Q: What does HSE03 give for WSSe [P3̄m1, No. 164]?
A: The calculated direct gap E_g,dir is 2.090 eV.
Experiment gives WSSe (alloy, P63/mmc) an optical gap of 1.77 eV (1 layer, micro-photoluminescence peak).

Q: What does HSE06@PBE give for a two-dimensional (2D) nanosheet of LuYCl₆ (biaxial in-plane strain ε = +1.5%)?
A: The calculated direct gap E_g,dir is 6.954 eV.

Q: What does DFT-PBE give for tetragonal SiS2 [I-42d] (-3% uniaxial strain along [100])?
A: The calculated direct gap E_g,dir is 3.070 eV.

Q: What does revPBE give for Cu4In3ScO8 [P2/m]?
A: The calculated direct gap E_g,dir is 0.795 eV.

Task: estimate the DFT (r2SCAN) result for GeBiGaSe₄ [I4̄m2, No. 119] (cell parameters taken from GeBiSbSe₄) (remark: doubtful: the gap is so narrow that the bands may be crossed or inverted).
Answer: calculated direct gap E_g,dir 0.558 eV

Task: estimate the HSEsol result for ordered Ba₀.₅Ca₀.₅TiO₃ [Fm3̄m, No. 225] (+3% biaxial strain in (110), no Poisson relaxation).
Answer: calculated direct gap E_g,dir 3.039 eV

Q: What does DFT-PBE give for a two-dimensional (2D) nanosheet of BiSb₃Te₆ (biaxial in-plane strain ε = +3%)?
A: The calculated direct gap E_g,dir is 0.916 eV.

Q: What does GLLB-SC give for Ga5As4Sb [Cm]?
A: The calculated direct gap E_g,dir is 0.469 eV.